Simulation summary

Calculations on tetragonal perovskite sodium tantalate with r²SCAN0 yield a theoretical energy gap of 4.8 eV. Experimentally, NaTaO3 (orthorhombic, Pnma) has a band gap of 4.1 eV (direct).

Calculations on the (1 0 0) facet of AlAs2Ga2Sb (I-4m2) (6.3 Å slab) with PBEsol (remark: doubtful: the gap is so narrow that the bands may be crossed or inverted) yield a theoretical smallest valence-to-conduction band gap at the same k-point of 0.555 eV.

With PBEsol, we obtain for ZrSiC2 (R3m) a directionally averaged hole effective mass (harmonic mean) of 0.772 m_0.

Calculations on the (1 1 1) facet of CaF2-type cobalt disilicide (15.5 Å slab) with PBEsol (remark: doubtful: it includes the strain energy of another functional's geometry) yield a γ_surf of 1.7 J m⁻².

With PBE+D3(BJ), we obtain for the (010) surface of Ga3Sb2P (Imm2) (6.2 Å film) a γ_surf of 0.7 J m⁻².

Calculations on a neutral In vacancy in Hf2InC MAX phase (P63/mmc) (32-atom cell) with r²SCAN yield a density of electronic states g(E) within roughly 0.4 eV on either side of the Fermi level of 0.348 states/eV per atom.

With PBEsol+D3(BJ), we obtain for B2 CuZn a density of electronic states g(E) within roughly 0.4 eV on either side of the Fermi level of 0.241 states/eV per atom.

Calculations on a neutral Na-on-S antisite (site 1 of 2) in KNa5S6 (Amm2) (36-atom cell) with LDA yield a mean outward relaxation of the nearest neighbours around the defect of -1.534 Å and a maximum atomic displacement in the host lattice of 1.535 Å.

Calculations on InGaAlAs3 (Imm2) with PET-OMat-S (machine-learned potential) yield a G_Hill of 32.70 GPa and a Hill-averaged Young's modulus of 82.46 GPa.

Calculations on Sb substituting for Hf (next to 6 Se) in HfSeTe (P-6m2) (under -0.5% of biaxial strain in the (0001) plane, 25% Sb) with LDA yield a density of electronic states g(E) within roughly 0.4 eV on either side of the Fermi level of 0.575 states/eV per atom.

With LDA, we obtain for a 2D sheet of orthorhombic germanium monosulfide (Pnma) (number of layers: 2) an ionisation energy of 4.8 eV. When GeS (orthorhombic (GeS-type, Pnma)) is measured, the ionisation energy is 5.7 eV (photoemission).

With LDA, we obtain for a neutral Ta vacancy (V_Ta) in ordered Ta0.5Nb0.5N (Imm2) (32-site supercell, all Δμ = 0 relative to the elemental phases) a formation enthalpy of 3.9 eV.

Calculations on ordered Hf0.75Zr0.25O2 (I-42m) with PBE (remark: doubtful) yield a mean nearest-neighbour (NN) distance of hafnium for a coordination number of 4 of 2.063 Å.

With LDA, we obtain for β-lanthanum a density of electronic states g(E) within roughly 0.4 eV on either side of the Fermi level of 1.754 states/eV per atom.

With BLYP, we obtain for a neutral Zn-on-Mg antisite in MgZn2O3 (Imm2) (under +1% of biaxial strain in the (100) plane ({110} on the underlying cubic axes), 30-atom cell, from the pure elements) a formation enthalpy of 2.5 eV.

With LDA, we obtain for a 2D sheet of CrOCl (chromium(III) oxychloride) a CBM depth below vacuum of 5.0 eV.